According to r2SCAN, TiMn2 Laves phase has a bulk modulus of 87 GPa.
At the r2SCAN level, Ca2BeN2 (space group C2/m) shows a bulk modulus of 71 GPa.
According to r2SCAN, mullite-type Bi2Al4O9 has a bulk modulus of 122 GPa. In experiments on it, the bulk modulus is 122 GPa (synchrotron powder XRD in diamond anvil cell).
At the r2SCAN level, Ti3MnB4 (space group Pm) shows a bulk modulus of 191 GPa.